Simulation summary

r2SCAN meta-GGA gives Zr11O6 in P31m a formation enthalpy of -2.01 eV/atom.
r2SCAN meta-GGA predicts that the (010) surface of orthorhombic CoFeTaHfAs2 in Pmn2_1 (spin polarisation off) has an E_vac − E_VBM of 3.95 eV.
r2SCAN meta-GGA predicts that V9W3Au6C8 in P31m has a B_0 of 217 GPa.
r²SCAN+D4 predicts that triclinic BPO4NH3 in P1 has a cell volume per atom of 9.2 Å3/atom.
HSE06+D3 predicts that tetragonal CuCsTe in P4/nmm has a formation enthalpy of -0.67 eV/atom.
HSE06 hybrid DFT predicts that tetragonal Sc2Pr2BaO7 in P4_2/mnm (remark: 4f levels left out) has a calculated bandgap of 5.20 eV.
r2SCAN meta-GGA predicts that the (01-13) surface of trigonal Th2C in P-3m1 has an electron work function of 2.90 eV.
r²SCAN+rVV10 gives orthorhombic B2AsP in Pca2_1 a shear modulus μ of 156 GPa and a modulus of elasticity in tension of 352 GPa.
r²SCAN+D4 predicts that HTeO3 in Pna21 has a mass density of 5.11 g/cc and a decomposition energy (negative if stable) of -13 meV atom⁻¹.
r2SCAN meta-GGA gives orthorhombic RuSr2O4 in Pbam a shear modulus μ of 57 GPa and a modulus of elasticity in tension of 148 GPa. Measurements on RuSr2O4 (I4/mmm) find a shear modulus of 66.8 GPa (a Voigt average, at room temperature, from the elastic constants, on a single crystal).
r2SCAN meta-GGA predicts that Y5Pd13 in Pm has a formation enthalpy of -0.81 eV/atom.
the study of doping limits (r²SCAN, against HSE06's band edges) predicts that hexagonal ScAuO2 in P6_3/mmc has an E_F − E_V at the p-type doping limit of -1.39 eV and an E_C − E_F at the n-type doping limit of 1.93 eV.
HSE06 hybrid DFT predicts that monoclinic SrBa3C6 in P2_1 has a calculated bandgap of 1.42 eV.
r²SCAN+rVV10 gives hexagonal ZnCaC4 in P6/mmm a magnetization M of 0.00 μ_B/atom.
r²SCAN+rVV10 gives the (114) surface of tetragonal Bi4Pb3Pd3 in I4/m an electron work function of 4.19 eV.
r²SCAN+rVV10 predicts that the (0001) surface of K2SrO2 in P-3m1 has a χ (semilocal DFT) of -0.93 eV and a VBM depth below vacuum (semi-local functional) of 1.50 eV.
r2SCAN meta-GGA gives MgInGaS4 in P4122 a B_0 of 80 GPa.
r²SCAN+U predicts that monoclinic Ta2Ti3Cu2O13 in C2/c (remark: the crystal is unstable) has a decomposition energy per O2 released of 2.82 eV per molecule.
r²SCAN+U+rVV10 predicts that alpha-NaFeO2 in R-3m has a cell volume per atom of 10.5 Å3/atom. When NaFeO2 (Pna21) is measured, the volume is 13.60 Å³/atom (diffraction).
r2SCAN meta-GGA gives the (311) surface of cubic Ga3Rh4Mn in Fd-3m an E_surf of 2.11 J m⁻².
the RPA on the rivals' mixture (on r²SCAN's orbitals) gives monoclinic FeB3 in P2_1/m a RPA energy relative to competing phases of 46 meV atom⁻¹.
r2SCAN meta-GGA gives rhombohedral TaTi7Cu6La2O24 in R-3 a formation enthalpy of -2.65 eV/atom.
HSE06 hybrid DFT predicts that trigonal Mg4CaSrN4 in P-3m1 has a magnetization M of 0.00 μ_B/atom.
r2SCAN meta-GGA gives the (001) surface of monoclinic SnMn3Sb in C2/m an E_surf of 0.67 J m⁻².